| compound | space group | case | experiment | method | remark | calculated smallest direct gap [eV] |
|---|---|---|---|---|---|---|
| GaAlAs2 | P3m1 | - | - | GW (G0W0 from PBEsol) | - | 1.263 |
| SnGeTiSiO₈ | #44 | keeping the SnGeHfSiO₈ lattice | - | HSE06 | - | 3.527 |
| ordered AlAs₀.₈₇₅Sb₀.₁₂₅ | #6 | - | - | PBEsol | - | 1.173 |
| Zn₃CdS₃Se | #160 | - | - | PBEsol | - | 1.428 |
| Sc3InN4 | I4/mmm | - | - | HSEsol | - | 1.742 |
| AlGa₂BAs₄ | #8 | - | - | LDA | - | 0.651 |
| BaCaZr2O6 | Pmm2 | - | - | PBEsol | - | 3.503 |
| ordered Hg₀.₂₅Zn₀.₇₅S | #156 | +2% (101̄0) biaxial strain, out-of-plane dimension fixed | - | LDA | - | 0.521 |
| K₆Si₂O₇ | #14 | biaxially strained by +4.5% in the (100) plane | - | PBE | - | 3.218 |
| CsCl-type CsBr | #221 | keeping the CsAu lattice | unstrained CsBr (CsCl type, Pm-3m): band gap 7.3 eV (mostly low-temperature values) | HSE06@PBE | - | 5.645 |
| Mg2CdZn2O5 | R3m | +1.5% uniaxial strain along [0001] | - | HSE06 | - | 2.041 |
| NbAlSr₂O₆ | #123 | - | - | TPSS | - | 1.157 |
| AgGaSeTe | Cc | - | - | PBE | - | 0.311 |
| HfSiC2 | P63mc | +1.5% uniaxial strain along [11-20] | - | optB88-vdW | - | 1.240 |
| LiSbCl₂I₂ | #156 | at 3 GPa | - | HSE06@PBE | - | 2.558 |
| anatase (TiO₂) | - | biaxially strained by +0.8% in the (100) plane | unstrained TiO2 (anatase, I41/amd): smallest direct gap 3.5 eV | GFN1-xTB (tight binding) | - | 1.748 |
| Zn2SSe | P3m1 | +2.4% biaxial strain in the (0001) plane, other dimensions held | - | LDA | - | 1.246 |
| B1 SrSe | - | - | smallest direct gap 4.47 eV (NaCl structure, 2 K, at X) | PBEsol | - | 2.621 |
| ordered Si₀.₅Ge₀.₅ | #8 | biaxially strained by -1.6% in the (010) plane | - | r2SCAN | - | 1.095 |
| SnTiSr₂O₆ | #123 | at 6 GPa | - | rev-vdW-DF2 | - | 3.189 |
| YTaO4 | P-4m2 | - | YTaO4 (C2/c): optical gap 5.0 eV (single crystal, absorption edge from Tauc plots of polarized transmittance) | HSE06@PBE | - | 4.771 |
| AlN | P63/mmc | - | AlN (F-43m): smallest direct gap 5.93 eV (film, spectroscopic ellipsometry) | GW (G0W0 from PBE) | - | 3.966 |
| cotunnite-type SrH₂ | #62 | -3.6% (001) biaxial strain, out-of-plane dimension fixed | - | TPSS | - | 4.157 |
| Bi₂Te₂S | #166 | - | band gap 0.22 eV (polycrystal, from the Seebeck coefficient against temperature) | LDA | doubtful: the gap is so narrow that the bands may be crossed or inverted | 0.033 |
| HfGe₂SiO₈ | #47 | under uniaxial strain of +1.5% in the [001] direction | - | HSE06@PBE | - | 3.439 |
| Zn₂CaP₂ | #164 | - | - | PBEsol0 | - | 2.393 |
| SiSSe | P3m1 | - | - | optB88-vdW | - | 1.460 |
| LiHS | #40 | +2.25% shear deformation between [001] and [010] | - | GW (G0W0 from PBE) | - | 5.774 |
| AlB₃P₄ | #215 | - | - | GW (G0W0 from PBE) | - | 1.610 |
| Rb2KVO8 | I-42m | - | - | r2SCAN | - | 1.679 |
| ZrMg₄N₄ | #215 | - | - | GW (G0W0 from PBEsol) | - | 3.713 |
| Pb3Zr2HfO9 | Pm | on the lattice of Pb3Zr2TiO9 | - | HSE06 | - | 3.862 |